Te substituting for Se (site 6 of 6) in HfZrSnSe6 (P3m1) (1 in 24) was studied in PBE+D3(BJ), where its calculated electronic gap between occupied and empty levels equals 0.076 eV.
The (001) surface of AuSn2 (Pbca) (17.7 Å film) was studied in PET-OMAD-S (machine-learned potential), where its surface formation energy equals 0.62 J/m^2.
A 2D slab of monoclinic BiSb5Te9 (Cm, monoclinic) (thickness 1 layer) was studied in rev-vdW-DF2, where its IP equals 5.23 eV.
tetragonal Sr4As2O (I4/mmm, tetragonal) was studied in SevenNet-0 (machine-learned potential), where its formation enthalpy equals -1.63 eV per atom.
Within PBE+D3, a v_S^{0} center (site 7 of 7) in monoclinic Sn4S7Se (Pm, monoclinic) (24-atom supercell, referenced to the pure elements) (remark: doubtful: it includes the strain energy of another functional's geometry) is found to have an energy of formation of 1.52 eV.
Within r2SCAN+rVV10, the (001) surface of diamond-cubic Ge (Fd-3m) (5.7 Å film, hydrogen-capped) is found to have a CBM depth below vacuum of 3.06 eV.
A 2D slab of hexagonal indium monosulfide (P6_3/mmc, hexagonal) (thickness 1 layer) was studied in PBEsol+D3, where its calculated minimum direct band gap equals 1.894 eV. In the lab, bulk InS (Pnnm) shows a smallest direct gap of 2.44 eV (single crystal, 300 K, optical measurements).
Within PBEsol, a (0001)-oriented surface of α-rhodium(III) oxide (9.2 Å thick layer) is found to have a surface formation energy of 1.46 J/m^2.
Within HSEsol, YScO3 (R3) is found to have a calculated energy gap of 6.08 eV. Experiment gives YScO3 (phase not stated) a band gap of 5.8 eV (film, co-sputtered on Ge).
Within LDA, a 2D slab of orthorhombic lead iodide (Cmce, orthorhombic) (layer count 3) is found to have a CBM depth below vacuum of 4.22 eV.
Within PET-OMat-S+D3(BJ) (machine-learned potential), a 2D slab of rhombohedral ScAsSe2Te (R3m, rhombohedral) (layer count 3) is found to have a cleavage energy Ecl of 0.77 J/m^2.
Within MACE-MPA-0 (machine-learned potential), an In_Ga^{0} center in CuAu-I ordered GaInAs2 (P-4m2, tetragonal) (32-atom supercell, referenced to the pure elements) is found to have an energy of formation of 0.18 eV.
Within PBE+D3(BJ), an As_Se center (site 1 of 3) in trigonal PtSnSSe3 (P3m1, trigonal) (1 out of 12) is found to have a substitutional energy of 0.45 eV.
orthorhombic LiNaH4N2 (Fdd2, orthorhombic) was studied in PBEsol, where its CBM effective mass equals 0.45 m_e.
A (11-20)-oriented surface of rhombohedral ZnMgO2 (R3m, rhombohedral) (9.7 Å thick layer) was studied in PBEsol, where its IP equals 5.55 eV.
Within AM05, a v_Mg^{0} center (next to 4 Ga, 4 K and 6 Mg) in rhombohedral Ga3Mg3K2 (R3m, rhombohedral) (32-atom supercell, referenced to the pure elements) (remark: doubtful: it includes the strain energy of another functional's geometry) is found to have an energy of formation of 0.11 eV.
Within PW91, a v_Hf^{0} center in orthorhombic TiZr2HfN2 (Amm2, orthorhombic) (24-atom supercell) is found to have a D(E) averaged from about 0.4 eV below to about 0.4 eV above EF of 0.637 states/eV per atom.
Within PBE, a (100)-oriented surface of orthorhombic GaLiSSe (Pmn2_1, orthorhombic) (7.8 Å thick layer) (remark: doubtful: it includes the strain energy of another functional's geometry) is found to have a surface formation energy of 0.28 J/m^2.
A (100)-oriented surface of orthorhombic Al5Cu (Cmmm, orthorhombic) (3.9 Å thick layer) was studied in LDA, where its D(E) averaged from about 0.2 eV below to about 0.2 eV above EF equals 0.558 states/eV per atom.
A (110)-oriented surface of antifluorite sodium telluride (10.2 Å thick layer) was studied in rSCAN, where its IP equals 4.93 eV.
Within revTPSS, tetragonal ruthenium dioxide (P4_2/mnm, tetragonal) is found to have a D(E) averaged from about 0.4 eV below to about 0.4 eV above EF of 0.598 states/eV per atom.
Within PBE, Sn substituting for Si in Nb4FeSi (P4/mcc) (1 in 4) is found to have a lattice parameter along the a axis of 6.216 Å, a unit-cell edge length c of 5.151 Å, an average of the 10 shortest interatomic distances from the doping site of 2.788 Å and a relative change in volume per atom of 2.867 %.
orthorhombic WTaSe4 (Pmmn, orthorhombic) was studied in PBE+D3(BJ), where its formation enthalpy equals -0.67 eV per atom.
monoclinic Zn3Hg2MgS6 (Cm, monoclinic) was studied in PBE, where its lattice parameter along the a axis equals 20.82 Å, its lattice constant b equals 3.984 Å and its unit-cell edge length c equals 6.565 Å.
A (11-20)-oriented surface of rhombohedral thallium bismuth sulfide (R-3m, rhombohedral) (6.1 Å thick layer) was studied in rSCAN, where its work function φ equals 4.28 eV.
Within MACE-MPA-0 (machine-learned potential), a v_Se^{0} center (next to 3 Ga and 1 Li) in rhombohedral lithium gallium selenide (R3m, rhombohedral) (28-atom supercell, referenced to the pure elements) is found to have an energy of formation of 2.65 eV.
Within PBEsol, a Ga_Co center (site 4 of 4) in trigonal NiCo4Fe (P3m1, trigonal) (6.25% Ga-doped, under +1% (0001) epitaxial strain) is found to have a lattice parameter along the a axis of 2.490 Å, a unit-cell edge length c of 11.98 Å, an average of the 12 shortest interatomic distances from the doping site of 2.488 Å and a relative change in volume per atom of 0.522 %.
The (0001) surface of corundum-type In2O3 (R-3c) (9.8 Å film) was studied in optB88-vdW (remark: doubtful: it includes the strain energy of another functional's geometry), where its surface formation energy equals 1.33 J/m^2.
defect chalcopyrite cadmium indium selenide was studied in SevenNet-l3i5 (machine-learned potential), where its formation enthalpy equals -0.59 eV per atom.
Within WC, a (11-20)-oriented surface of rhombohedral GaAlO3 (R3c, rhombohedral) (7.3 Å thick layer) is found to have a calculated energy gap of 2.27 eV. In experiments on GaAlO3 (alloy, R-3c), the band gap is 6.45 eV (film, XPS energy-loss onset).
β-tin was studied in PBE, where its volume equals 28.4 Å3/atom. Experiment gives Sn (I41/amd) a volume of 27.05 Å³/atom (diffraction).
A sheet of α-SnS (Pnma) (5 layers) was studied in rev-vdW-DF2, where its IP equals 4.60 eV. In the lab, SnS (Pnma) shows an ionisation energy of 4.71 eV (single crystal, 300 K, XPS).